[HSE06 hybrid DFT] BaLa2PbO6 (space group R-3): volume = 18 Å³ per atom
[MACE-MPA-0 (machine-learned potential)] rhombohedral Li2SiWO6 (space group R3, rhombohedral): volume = 10 Å³ per atom
[DFT-LDA] orthorhombic CClN (space group Pmmn, orthorhombic), 1.5 GPa: volume = 16 Å³ per atom; vs measured: CClN (Pmmn) at ambient pressure: volume = 21.63 Å³/atom (diffraction)
[DFT (PBEsol)] orthorhombic ordered Sn0.375Si0.625 (space group Pmm2, orthorhombic): volume = 25 Å³ per atom
[DFT (PBEsol)] tetragonal RhIn3 (space group P42/mnm, tetragonal), 6 GPa: volume = 20 Å³ per atom
[vdW-DF2] hexagonal PbRhO3 (space group P63/mmc, hexagonal): volume = 15 Å³ per atom
[rev-vdW-DF2] tetragonal Pb5SnSe3S3 (space group P4/mmm, tetragonal): volume = 28 Å³ per atom
[MACE-MPA-0 (machine-learned potential)] tetragonal Zr2VW3 (space group P4/mmm, tetragonal): volume = 18 Å³ per atom
[WC] orthorhombic ordered Sn0.25Si0.25Ge0.5 (space group Amm2, orthorhombic): volume = 25 Å³ per atom
[DFT (PBEsol)] tetragonal plutonium diselenide (space group P4/nmm, tetragonal), +1.5% (001) biaxial strain: volume = 22 Å³ per atom
[PET-OMat-S (machine-learned potential)] orthorhombic Nb2MoWPt2Al10 (space group Fmm2, orthorhombic), 7.5 GPa: volume = 15 Å³ per atom
[DFT (PBEsol)] monoclinic Sn7S2Se2Te3 (space group C2/m, monoclinic): volume = 28 Å³ per atom
[DFT (PBEsol)] chalcopyrite silver aluminium diselenide, ε_[001] = +0.5%, uniaxial: volume = 24 Å³ per atom; vs measured: unstrained AgAlSe2 (I-42d): volume = 23.83 Å³/atom (diffraction)
[r2SCAN meta-GGA] monoclinic Ti4CoNi3Si4 (space group Pm, monoclinic), ε_[010] = -1.5%, uniaxial: volume = 13 Å³ per atom
[PET-OMat-S (machine-learned potential)] monoclinic Hf2Ti4PdSb (space group Pm, monoclinic): volume = 18 Å³ per atom
[rVV10] FeMoSe4Cl (space group P4/nmm): volume = 28 Å³ per atom